First-principles data

Q: What does SevenNet-0 (machine-learned potential) give for trigonal Ru2BiO6 in P-31m (+1% (0001) biaxial strain)?
A: The energy relative to the unstrained cell is 1.163 meV/atom and the mean in-plane stress, positive in tension is 1.454 GPa.

Task: estimate the HSE06 hybrid DFT result for tetragonal TiIr4Ge3 in I4/mmm.
Answer: volume 14.4 Å³ per atom

Q: What does MACE-MPA-0+D3(BJ) (machine-learned potential) give for monoclinic SiIBr2 in C2/m?
A: The lowest optical phonon at the zone centre (negative if imaginary) is 24.36 cm⁻¹.

Q: What does DD-r²SCANH give for Rb2CaBr2I2 in I4/mmm (on the lattice of Rb2CaCl2I2)?
A: The calculated smallest direct gap is 6.575 eV.

Task: estimate the PBEsol+DMFT result for cubic CoInSn in F-43m.
Answer: largest lasting moment of a d shell in the paramagnet 0.211 μB, largest instantaneous moment of a d shell 1.357 μB and mass enhancement of the quasiparticles 1.372

Task: estimate the HISS result for orthorhombic Pt3Ni2Al in Cmmm.
Answer: calculated band gap 0.00 eV

Task: estimate the OFR2 result for Li2SrCrO4 in I-42m (remark: doubtful).
Answer: hole mass (harmonic mean over directions) 5.231 m_e

Task: estimate the r2SCAN meta-GGA result for double perovskite LiLa2RuO6 (-2% [100] uniaxial strain).
Answer: largest spin moment on one atom 2.007 μB, energy relative to the unstrained cell 2.337 meV/atom and uniaxial stress, positive in tension -2.928 GPa
In experiments on unstrained LiLa2RuO6 (P21/c), the ordered moment is 2.2 μB (powder, for Ru, neutron diffraction).

Q: What does SevenNet-0 (machine-learned potential) give for tetragonal BaTi2PbO6 in P4/mmm?
A: The volume is 12.8 Å³ per atom.

Task: estimate the HSE12s result for Hf3SSe3Te2 in Cm (+1.6% biaxial strain in the (100) plane).
Answer: calculated band gap 0.56 eV

Task: estimate the r2SCAN meta-GGA result for orthorhombic IrCo6Ni5 in Cmmm (+1.5% [001] uniaxial strain).
Answer: lattice constant a 3.567 Å, lattice constant b 10.17 Å, lattice constant c 7.342 Å, density 10.46 g/cm³, mean distance to the nearest neighbour 2.445 Å and shortest distance from Ir to its first shell of neighbours 2.497 Å

Task: estimate the GW (G0W0 from PBEsol) result for tetragonal Be2Cd3SSe4 in I-4m2.
Answer: calculated band gap 1.81 eV

Task: estimate the DFT (PBEsol) result for orthorhombic Mn2B2Sn in Cmmm.
Answer: density 8.076 g/cm³, mean distance to the nearest neighbour 2.077 Å, lattice constant a 2.909 Å, lattice constant b 12.41 Å, lattice constant c 2.850 Å and mean distance from the Sn site to its 2 nearest neighbours 2.640 Å

Task: estimate the HSE06 hybrid DFT result for hexagonal Ta2N in P-31m (+0.75% (0001) biaxial strain).
Answer: volume 13.3 Å³ per atom

Task: estimate the DFT (PBEsol) result for Hf2Ta3Si4 in P21/c.
Answer: volume 16.0 Å³ per atom

Task: estimate the DFT (PBEsol) result for tetragonal CaRuCuSi2 in I-4m2.
Answer: elastic constant C33 190.8 GPa, elastic constant C44 75.74 GPa, Poisson's ratio (Hill average) 0.279, longitudinal speed of sound in a polycrystal 6.095 km/s, transverse speed of sound in a polycrystal 3.375 km/s and elastic Debye temperature 444.2 K

Task: estimate the HSE06 hybrid DFT result for Zr2Ti2IrCu in P4/mmm.
Answer: volume 17.3 Å³ per atom

Task: estimate the PBEsol+D3 result for cubic HgSnBi2 in Fm-3m.
Answer: density of states within about 0.2 eV of the Fermi level 0.665 states/eV per atom and mean Fermi velocity 8.119 10⁵ m/s

Task: estimate the DFT (PBEsol) result for rhombohedral Mg2ZrTiO6 in R3 (-1.2% (11-20) biaxial strain).
Answer: energy relative to the unstrained cell 3.117 meV/atom and mean in-plane stress, positive in tension -3.635 GPa

Q: What does HSE06 hybrid DFT give for tetragonal Sn2GeSiN4 in I-42m?
A: The calculated band gap is 0.00 eV.

Q: What does DFT-LDA give for trigonal Hg2Be4Se3Te3 in P3m1 (remark: doubtful: it includes the strain energy of another functional's geometry)?
A: The energy of formation is -0.33 eV per atom.

Task: estimate the BKS (force field) result for moganite (SiO2) (-0.8% (010) biaxial strain) (remark: doubtful).
Answer: volume 12.0 Å³ per atom
Measurements on unstrained SiO2 (C2/c) find a volume of 12.67 Å³/atom (298 K, diffraction).

Task: estimate the QSGW result for cubic Ag2HfSeO6 in Fm-3m (with the lattice vectors of Ag2HfTeO6).
Answer: calculated band gap 3.01 eV

Task: estimate the r²SCAN+rVV10 result for rhombohedral La2GeBr2 in R-3m (with the lattice vectors of La2SnBr2).
Answer: hole mass (harmonic mean over directions) 0.933 m_e